Calculated properties

* Ga2AlPAs2 (Imm2), under biaxial strain of +1% in the (001) plane: mBJ calculated minimum vertical band gap 1.987 eV
* lithium chromium oxide (LiCrO2) (C2/m): LDA V/N 8.1 Å^3/atom [expt.: LiCrO2 (R-3m): volume = 8.76 Å³/atom (diffraction)]
* rock-salt tin antimonide (Fm-3m): PBEsol+SOC electronic DOS in a window of about ±0.2 eV centered on the Fermi energy 0.457 states/eV per atom, average electron speed at the Fermi level 12.96 10⁵ m/s
* CsRbAl2BrCl5 (Imm2), on the lattice of CsRbTl2BrCl5: PBEsol avg. NN distance rNN 2.545 Å, average distance from the Al site to its 6 nearest neighbors 2.813 Å